Computed values

| formula | space group | case | functional | remark | result | expt. |
|---|---|---|---|---|---|---|
| hafnium platinum sulfide (HfPtS4) | #10 | - | PBE | - | conduction-band effective mass 0.44 m_0 | - |
| omeiite (OsAs2) | Pnnm | - | WC | - | computed VBM–CBM gap 0.66 eV | band gap 0.9 eV (powder, 300 K, optical reflectance) |
| chromium niobium sulfide (CrNbS4) | #187 | at 4 GPa | rVV10 | doubtful | volume change -6.622 % | - |
| magnesium manganese fluoride (MgMnF4) | #123 | - | CHGNet 0.3.0 (machine-learned potential) | - | frequency of the highest optical mode at Γ in the computed cell 422.6 cm-1 | - |
| hafnium zirconium nitride (HfZr5N6) | #8 | -2.4% isotropic strain within the (001) plane | PET-MAD-S 1.6 (machine-learned potential) | - | atomic volume 11.5 Å³/atom | - |
| cubic InN | - | [111] axis strained uniaxially by +2% | GFN1-xTB (tight binding) | - | wavenumber of the lowest-lying optical phonon at the Brillouin zone centre (negative if imaginary) 418.2 cm-1 | - |
| magnesium tin oxide (MgSn5O6) | #8 | at 10 GPa | r2SCAN+D3(BJ) | - | atomic volume 14.4 Å³/atom | - |
| BiTeCl | #186 | [0001] axis strained uniaxially by +0.75% | rVV10 | - | conduction-band effective mass 0.19 m_0 | BiTeCl (P63mc): electron mass 0.2 m_e (doped, in the basal plane, Shubnikov-de Haas oscillations) |
| PdAg3Au2Sn2 intermetallic | #6 | - | PBE | - | cell length a 5.173 angstrom; cell length b 4.801 angstrom; c lattice constant 6.071 angstrom; theoretical density 11.69 g/cm^3; average nearest-neighbor distance ⟨d_NN⟩ 2.926 angstrom; angle β between the conventional lattice vectors a and c 90.14 degrees | - |
| indium sulfide (InS) | - | two-dimensional structure, uniaxial strain ε_yy = -0.75%, y in-plane and ⊥ shortest lattice vector | TPSS | doubtful | hole conductivity effective mass (directional harmonic mean) 3.910 m_0 | - |
| hafnium zirconium titanium silicide (HfZrTi2Si8) | #38 | +2% isotropic strain within the (001) plane | AM05 | - | density of states N(E) averaged over approximately E_F ± 0.4 eV 0.297 states/eV per atom | - |
| lanthanum titanium aluminum oxide (La3TiAl2O9) | #65 | - | MACE-MPA-0 (machine-learned potential) | - | ΔH_f -3.43 eV atom⁻¹ | - |